Simulation summary

With hybrid DFT (HSE06), we obtain for LaAg in Pm-3m (on the lattice of LaIn) (remark: without LO-TO splitting) a highest optical phonon frequency at Γ of 79 cm^-1.

Calculations on orthorhombic N4NbTaZr2 in Pmm2, no. 25 with r2SCAN+rVV10 yield a mean atomic volume of 11.3 Å3/atom.

Calculations on rhombohedral Al2Ga2InN5 in R3m, no. 160 with SevenNet-l3i5 (machine-learned potential) yield a Hill shear modulus of 81.51 GPa, a modulus of elasticity (Hill average) of 209.4 GPa, an elastic stiffness c11 of 300.6 GPa, an elastic stiffness c12 of 106.8 GPa, an elastic stiffness c13 of 75.45 GPa and an elastic stiffness c33 of 340.5 GPa.

Calculations on tetragonal aluminium monoxycarbide in P-4m2, no. 115 with DFT (r2SCAN) (remark: without LO-TO splitting) yield a highest optical phonon frequency at Γ of 817 cm^-1.

In experiments on Ba2ScTaO6 (Fm-3m), the band gap is 4.66 eV (powder, diffuse reflectance). Calculations on double perovskite Ba2ScTaO6 in Fm-3m with GW (G0W0@HSE06) yield a computed minimum direct energy gap of 5.258 eV.

Calculations on HfSSe in P3m1 (-3% biaxial strain in the (0001) plane) with HSE06+D3(BJ) yield a computed bandgap energy of 0.89 eV.

With DSH, we obtain for Cs2SrF4 in I4/mmm (at 4 GPa) a computed minimum direct energy gap of 11.58 eV.

With r2SCAN+D3(BJ)-ATM, we obtain for orthorhombic H5KNa2Zn in Immm, no. 71 (biaxially strained by -1.5% in the (001) plane) a lowest zone-center optical phonon frequency (negative if imaginary) of 87.99 cm^-1, an average high-frequency dielectric constant of 3.848 and a directionally averaged long-wavelength refractive index of 1.962.

With rVV10, we obtain for Cd3Sb2S4Te2 in R-3m a K0 of 46 GPa.

Calculations on monoclinic CaIn2OS3 in Cm, no. 8 (constrained to the CaBi2S3O lattice) with WC yield a computed bandgap energy of 1.29 eV.

With SCAN+rVV10, we obtain for monoclinic C2ClFLa2N4 in Pm, no. 6 a mean atomic volume of 15.0 Å3/atom.

Calculations on La4SiGeS2 in I-4m2 with r2SCAN+SOC yield an enthalpy of formation of -1.70 eV per atom.

With GLLB-SC, we obtain for cubic PbS4Zn3 in P-43m, no. 215 a hole effective mass (harmonic mean over directions) of 0.966 m₀.

With DFT (r2SCAN), we obtain for FeInAl2 in I4/mmm (remark: doubtful) a mean atomic volume of 16.3 Å3/atom.

Experimentally, KTaO3 (Pm-3m) has a smallest direct gap of 4.35 eV (single crystal, spectroscopic ellipsometry). With DFT (r2SCAN), we obtain for cubic potassium tantalum oxide a computed minimum direct energy gap of 3.239 eV.

Experimentally, MgTa2O6 (P42/mnm) has a refractive index of 2.18 (along c, direct focusing in a polarizing microscope). Calculations on MgTa2O6 in P42/mnm with HSE06+BSE yield a binding energy of the first direct exciton of 0.448 eV and a n at 589 nm including e–h interaction of 2.320.